Simulation summary

Calculations on CdNa2I4 [Cmmm] with DFT (r2SCAN) yield a static dielectric constant ε0 of 7.5.

With DFT (PBEsol), we obtain for CdMgO2 [R3m] (remark: doubtful) a static dielectric constant ε0 of 8.7.

Calculations on Zn3BeS4 [I-42m] with DFT (PBEsol) yield a static dielectric constant ε0 of 8.7.

With AM05, we obtain for SrNiH6 [R-3m] a static dielectric constant ε0 of 14.8.

With DFT (r2SCAN), we obtain for strontium hexafluorotitanate [R-3m] (-2.25% equibiaxial strain in (0001), other strain components zero) a static dielectric constant ε0 of 12.2.

With DFT (PBEsol), we obtain for MgCs2H4 [I4/mmm] (+2.4% equibiaxial strain in (100), other strain components zero) a static dielectric constant ε0 of 9.4.

With r2SCAN+D3(BJ)-ATM, we obtain for IrCsTe2 [R-3m] (+0.75% uniaxial deformation along [0001]) (remark: doubtful) a static dielectric constant ε0 of 13.1.

Calculations on ZnCdTe2 [I-42d] with DFT (PBEsol) (remark: doubtful) yield a static dielectric constant ε0 of 11.8.

Calculations on Sn2TiO6 [P-31m] (constrained to the ZrSn2O6 lattice) with DFT (PBEsol) yield a static dielectric constant ε0 of 382.7.

With DFT (r2SCAN), we obtain for calcium magnesium oxide [P3_121] a static dielectric constant ε0 of 17.6.

With DFT (PBEsol), we obtain for YRbS2 [R-3m] a static dielectric constant ε0 of 12.0.

With DFT (PBEsol), we obtain for zinc silicon nitride [R-3m] a static dielectric constant ε0 of 42.5.

With DFT (PBEsol), we obtain for InCsCl2 [C2/c] a static dielectric constant ε0 of 11.5.

With DFT (PBEsol), we obtain for Ga3AlBP5 [R3m] (remark: doubtful) a static dielectric constant ε0 of 11.8.

Calculations on Ca3MgO4 [Cmmm] (+1.6% uniaxial strain along [001]) with DFT (r2SCAN) yield a static dielectric constant ε0 of 19.9. As measured, Ca3MgO4 (alloy, Fm-3m) has a static permittivity of 10 (film, 15 nm, capacitance-voltage).

With DFT (r2SCAN), we obtain for Na2KPOS3 [Cm] (+4.5% equibiaxial strain in (001), other strain components zero) a static dielectric constant ε0 of 9.1.